First-principles data

Ir1 O2 in P42/mnm, #136, -1.5% uniaxial strain along [001] / DFT (PBEsol) / basal-plane resistivity due to electron-phonon scattering at 300 K 6.929 μΩ-cm / c-axis ρ_e-ph at 300 K 11.88 μΩ-cm / EPC constant λ 0.159 / mean free path l_e of conduction electrons at 300 K 16.02 nm [measured: unstrained Ir1 O2 (rutile, P42/mnm): resistivity 28 μΩ cm (single crystal, in the basal plane, 300 K, resistivity), resistivity 49 μΩ cm (single crystal, along c, 300 K, resistivity)]
K1 Nb1 O6 Y2 in R3, #146 / DFT-LDA (remark: doubtful: it includes the strain energy of another functional's geometry) / E_form -3.4 eV atom⁻¹
2H-MoTe2 in P63/mmc, #194, -2% biaxial strain in the (0001) plane / hybrid DFT (HSE06) / theoretical minimum direct band gap 1.625 eV [measured: unstrained MoTe2 (P63/mmc): smallest direct gap 1.03 eV (room-temperature photoluminescence)]
Ca1 Mg1 Si1 in F-43m, #216 / DFT (r2SCAN) / lowest Γ-point phonon frequency excluding acoustic modes (imaginary reported as negative) 229.8 1/cm / isotropic average of the lattice thermal conductivity tensor at 300 K 5.957 W/(m K) / average lattice thermal conductivity of the isotopically pure crystal at 300 K 6.063 W/(m K)
ordered Ge0.25Sn0.5Si0.25 in Cm, #8 / DFT (PBEsol) / E_form 0.2 eV atom⁻¹
As1 F4 O4 Sb3 in P1, #1 / rev-vdW-DF2 (remark: doubtful: it includes the strain energy of another functional's geometry) / E_form -1.8 eV atom⁻¹
4H-Ag, -1% biaxial strain in the (0001) plane / hybrid DFT (HSE06) / mean density of states in a window of roughly ±0.2 eV centred on E_F 0.236 states/eV per atom / mean carrier speed at the Fermi energy 14.92 10⁵ m/s / average in-plane stress (σ_xx + σ_yy)/2 (tensile > 0) -1.776 GPa
Ag1 As1 Sr1 in P63/mmc, #194 / PET-OMAD-S (machine-learned potential) / bulk modulus 53 GPa
Be5 Zr1 in P6/mmm, #191 / DFT (PBEsol) / bulk modulus 130 GPa
Y2Mn2CoRuGe4 in C222 / MACE-MPA-0 (machine-learned potential) / G_H 54.23 GPa / E_Hill 140.2 GPa / Poisson's ratio (Voigt–Reuss–Hill average) 0.293 / longitudinal sound velocity v_l (polycrystalline) 5.080 km/s / S-wave velocity of the polycrystalline material 2.750 km/s / Debye temperature Θ_D from the average sound velocity 354.7 K
Sc4Ir3 in R-3m / r2SCAN+SOC / volume per atom 19 A^3/atom
Mg2Cd4S3Se3 in P2/m / DFT (PBEsol) / volume per atom 20 A^3/atom
Al2 Ga2 N3 P1 in P3m1, #156, +1.6% uniaxial strain along [1-100] / DFT (PBEsol) / cell length a 3.325 Å / cell length c 10.91 Å / ρ 4.279 g cm⁻³ / mean NN distance 1.982 Å / shortest P–neighbor distance in the first coordination shell 2.209 Å / largest P–ligand distance in the first coordination shell 2.377 Å
BaFeZnF6 in P312 / MACE-MPA-0 (machine-learned potential) / elastic stiffness coefficient c44 27.40 GPa / Poisson's ratio (Voigt–Reuss–Hill average) 0.356 / longitudinal sound velocity v_l (polycrystalline) 4.195 km/s / S-wave velocity of the polycrystalline material 1.982 km/s / Debye temperature Θ_D from the average sound velocity 260.9 K
ordered AlP0.75Sb0.25 in P3m1, #156 / DFT-LDA / theoretical energy band gap 0.2 eV
PtPdAgSi in P4mm / PET-OMat-S (machine-learned potential) / elastic stiffness coefficient c44 40.98 GPa / Poisson's ratio (Voigt–Reuss–Hill average) 0.387 / longitudinal sound velocity v_l (polycrystalline) 3.943 km/s / S-wave velocity of the polycrystalline material 1.692 km/s / Debye temperature Θ_D from the average sound velocity 229.0 K